Simulation summary

At the PBEsol+DMFT level, PtNi2Co3 (P4/mmm, no. 123) shows a maximum long-time d-shell magnetic moment in the paramagnetic phase of 1.393 μ_B, a max. instantaneous d moment of 1.801 μ_B and a mass enhancement factor of 3.168.

At the SG4 level, Ti3Nb2Zn (Cmmm) shows an average DOS within approximately ±0.2 eV of the Fermi level of 1.346 states/eV per atom.

According to r2SCAN, Pb5GeSe6 (C2/m, no. 12) has a ρ_calc of 7.739 g/cc, a mean distance to the closest neighbouring atom of 2.962 angstrom, a length of lattice vector a of 7.476 angstrom, a b-axis lattice constant of 12.91 angstrom, a c-axis length of 7.459 angstrom and a lattice parameter β (conventional cell) of 109.4 °.

At the r2SCAN level, Cs2TeCl2Br4 (I4/mmm, no. 139) shows a ΔHf of -1.42 eV per atom.

According to r2SCAN, CsRbMg3SiAs4 (P2, no. 3) (+1.5% shear deformation between [010] and [100]) has a lowest zone-center optical phonon frequency (negative if imaginary) of 42.07 cm^-1, an average high-frequency dielectric constant of 6.262 and a long-wavelength index of refraction (isotropic average) of 2.502.

According to r2SCAN, ZrTiAg (I4mm, no. 107) (-1% uniaxial deformation along [100]) has a lowest zone-center optical phonon frequency (negative if imaginary) of 121.7 cm^-1.

At the r2SCAN level, ordered LuGaSi0.5Ge1.5O7 (C2/m, no. 12) shows an effective mass of electrons of 0.33 m_e.

At the r2SCAN level, ordered RbAuSe0.5S0.5 (Amm2, no. 38) shows an average volume per atom of 31.6 Å³ per atom.

At the SCAN level, NbRh2Al3 (P4/mmm, no. 123) shows an average DOS within approximately ±0.2 eV of the Fermi level of 0.353 states/eV per atom.

According to r2SCAN, ordered Hg0.25Cd0.75S0.5Te0.5 (P3m1, no. 156) (remark: doubtful: the gap is so narrow that the bands may be crossed or inverted) has a calculated Eg (direct) of 0.112 eV.

At the HISS+SOC level, SrSnS2 (Pmc21, no. 26) shows a calculated energy gap of 0.63 eV.

According to rVV10, SnFBr (C2/m, no. 12) (at 2 GPa) has an average volume per atom of 21.2 Å³ per atom.

At the r2SCAN level, ordered AgGaTe0.5S1.5 (C2, no. 5) shows a length of lattice vector a of 12.12 angstrom, a b-axis lattice constant of 5.798 angstrom, a c-axis length of 6.044 angstrom, a ρ_calc of 5.104 g/cc, a mean distance to the closest neighbouring atom of 2.399 angstrom and a lattice parameter β (conventional cell) of 117.5 °.

At the HSE06 level, CsKAgSb (P21/m, no. 11) shows a calculated energy gap of 1.64 eV.

At the PBEsol level, ScIn4GaN6 (C2/m, no. 12) shows a lowest zone-center optical phonon frequency (negative if imaginary) of 63.98 cm^-1.

At the r2SCAN+rVV10 level, MgMn2Au3 (P4/mmm) (remark: not the ground state) shows a calculated energy gap of 0.00 eV.

At the HSE12s level, Li3Ga (Fm-3m) (remark: without LO-TO splitting) shows an ω_max(Γ) of 381 cm^-1.

According to LDA, K2TiTaO6 (Fm-3m, no. 225) has an average volume per atom of 12.0 Å³ per atom.

According to DSH, barium zirconate (I4/mcm, no. 140) has a calculated Eg (direct) of 6.014 eV. Measurements on BaZrO3 (cubic perovskite, Pm-3m) find a smallest direct gap of 4.89 eV (UV-visible transmittance).

At the LDA level, ordered SrBr1.5Cl0.5 (P-4m2, no. 115) shows an effective mass of electrons of 0.31 m_e.

At the LDA level, NbAgCu4 (F-43m, no. 216) shows an average DOS within approximately ±0.2 eV of the Fermi level of 0.448 states/eV per atom.

At the PBEsol level, TiPb2O6 (P-31m, no. 162) shows an elastic constant C13 of 121.8 GPa, an elastic constant C33 of 196.9 GPa, an elastic constant C44 of 102.0 GPa, a Poisson's ratio (Voigt–Reuss–Hill average) of 0.302, a longitudinal sound speed in the polycrystalline material of 5.694 km s⁻¹ and a S-wave velocity of the polycrystalline material of 3.034 km s⁻¹.

According to PBEsol+DMFT, Pd3Al (R-3m, no. 166) has a maximum long-time d-shell magnetic moment in the paramagnetic phase of 0.039 μ_B, a max. instantaneous d moment of 0.698 μ_B and a mass enhancement factor of 1.067.

According to GAM, ferrous pyrophosphate (C2/m, no. 12) (remark: doubtful: the gap is so narrow that the bands may be crossed or inverted) has a calculated energy gap of 0.05 eV.

According to r2SCAN+D3(BJ), Zr3PtSe8 (P-3m1, no. 164) (at 1.5 GPa) has a length of lattice vector a of 3.738 angstrom, a c-axis length of 23.25 angstrom, a ρ_calc of 6.497 g/cc, a mean distance to the closest neighbouring atom of 2.634 angstrom, a shortest Pt–X distance (X in the first shell) of 2.510 angstrom and a longest Pt bond length in the first coordination shell of 2.510 angstrom.

According to HSEsol, CaPt3B (P4mm, no. 99) has an average DOS within approximately ±0.2 eV of the Fermi level of 0.265 states/eV per atom.

According to HSE06, ordered PbSe0.2Te0.8 (C2/m, no. 12) has a ΔHf of -0.49 eV per atom.

According to PBEsol+D3, CsRbH2I4 (I422) has an orientationally averaged effective hole mass (harmonic average) of 0.797 m_e.

At the HSE06 level, LaGa2 (Fd-3m, no. 227) shows an average volume per atom of 21.8 Å³ per atom. Measurements on LaGa2 (P6/mmm) find a volume of 23.72 Å³/atom (293 K, diffraction).

At the r2SCAN+D3(BJ) level, ordered Ba2.5Sr0.5BPO3 (P-6m2, no. 187) shows an average high-frequency dielectric constant of 4.624, a long-wavelength index of refraction (isotropic average) of 2.150 and a birefringence Δn (ne − no) of -0.057.

According to r2SCAN, ZrMoSi (Fmmm, no. 69) has an electron-phonon interaction constant lambda of 0.594 and a conduction-electron mean free path at 300 K of 3.063 nm.

According to PBEsol, ordered Ta0.5Nb2.5In (I4/mmm, no. 139) (remark: without LO-TO splitting) has an ω_max(Γ) of 236 cm^-1.